Calculated properties

PtIn2 [I4/mcm], on the lattice of PtTl2
functional: PET-OMat-S (machine-learned potential)
incompressibility: 44 GPa

ZnO [P42/mnm]
functional: r2SCAN
incompressibility: 138 GPa
experiment: ZnO (wurtzite, P63mc): bulk modulus = 139.4 GPa

TaSbO5 [P2/m]
functional: SevenNet-l3i5+D3(BJ) (machine-learned potential)
incompressibility: 156 GPa

CoPtNi2 [P2/m]
functional: MACE-MPA-0 (machine-learned potential)
incompressibility: 220 GPa

ordered GeTe0.5S0.5 [P4/mmm]
functional: rev-vdW-DF2
incompressibility: 54 GPa

Mg2YPO6 [Cc]
functional: MACE-MPA-0 (machine-learned potential)
incompressibility: 104 GPa

NaLi2F3 [P2/m]
functional: PET-MAD-S 1.6 (machine-learned potential)
incompressibility: 63 GPa

zinc-blende CuCl [F-43m]
functional: PET-OMat-S (machine-learned potential)
incompressibility: 52 GPa
experiment: bulk modulus = 39.33 GPa (zincblende, single crystal, adiabatic, ultrasonic pulse)

ordered Cd2MnS1.5Se1.5 [P3m1]
functional: PET-OMat-S (machine-learned potential)
incompressibility: 49 GPa

cubic SrWO3
functional: r2SCAN
incompressibility: 212 GPa

Zr2SiN4 [Fd-3m]
functional: PBEsol
incompressibility: 239 GPa

CuO [P63mc]
functional: PBE
incompressibility: 128 GPa

Na2TiMoO6 [P4/mmm]
functional: PET-MAD-S 1.6 (machine-learned potential)
incompressibility: 175 GPa

TiSi2C3 [P3m1]
functional: PET-OMat-S (machine-learned potential)
incompressibility: 183 GPa

FeHI [P63/mmc]
functional: SevenNet-0 (machine-learned potential)
remark: not the ground state; doubtful: it relaxed to a cell whose proportions differ from the given one's by over 8%
incompressibility: 36 GPa

ordered Si0.5Ge0.5 [P-3m1]
functional: LDA
incompressibility: 85 GPa

Zr7Nb2 [P-6m2]
functional: PET-MAD-S 1.6 (machine-learned potential)
incompressibility: 97 GPa

ZnFeCr4S8 [F-43m]
functional: MACE-MPA-0 (machine-learned potential)
remark: not the ground state
incompressibility: 68 GPa

MgHgZnTe3 [Imm2]
functional: PET-OMAD-S (machine-learned potential)
incompressibility: 41 GPa

PbGe5C6 [P3m1]
functional: GFN1-xTB (tight binding)
incompressibility: 151 GPa

ordered Cd0.5Zn0.5O [Pmc21]
functional: WC
incompressibility: 136 GPa

LaSc3N4 [Cmmm], on the lattice of YSc3N4
functional: PBE
incompressibility: 228 GPa

Nb
functional: MEAM (force field)
incompressibility: 173 GPa
experiment: bulk modulus = 170 GPa

ordered Mg0.6Zn0.4S0.6Se0.4 [Cm]
functional: PET-OMat-S (machine-learned potential)
incompressibility: 55 GPa